alpha-Ti [P63/mmc], +4.5% shear strain between [11-20] and [1-100] by PET-OMat-S (machine-learned potential) (remark: without LO-TO splitting) -> highest Γ-point phonon frequency 219 1/cm
wurtzite gallium arsenide [P6<sub>3</sub>mc], ε<sub>biax</sub> = +3% in the (11-20) plane by PBEsol (remark: without LO-TO splitting) -> highest Γ-point phonon frequency 257 1/cm; vs observed: GaAs (P63mc): highest zone-centre phonon = 267 cm⁻¹ (nanostructure, Raman scattering at room temperature)
Ba<sub>6</sub>HfO<sub>8</sub> [Fm-3m] by r²SCAN (remark: without LO-TO splitting) -> highest Γ-point phonon frequency 558 1/cm
Mg<sub>3</sub>Ir<sub>2</sub>RhGa<sub>3</sub> [P-62m] by PET-OMAD-S (machine-learned potential) (remark: without LO-TO splitting) -> highest Γ-point phonon frequency 301 1/cm
ordered Rb0.25K0.5Na0.25Br [P2/m], (001) biaxial strain, ε_∥ = +3%, ε_⊥ = 0 by r2SCAN+D3(BJ)-ATM (remark: without LO-TO splitting) -> highest Γ-point phonon frequency 140 1/cm
Ta<sub>2</sub>Hf<sub>2</sub>MoP<sub>5</sub> [P-6m2] by PET-OMat-S (machine-learned potential) (remark: without LO-TO splitting) -> highest Γ-point phonon frequency 403 1/cm
B2 MoAl by PBEsol (remark: without LO-TO splitting) -> highest Γ-point phonon frequency 325 1/cm
AlGa<sub>3</sub>Se<sub>6</sub> [P1], keeping the AlGa<sub>3</sub>S<sub>6</sub> lattice by HSE06 (remark: without LO-TO splitting) -> highest Γ-point phonon frequency 431 1/cm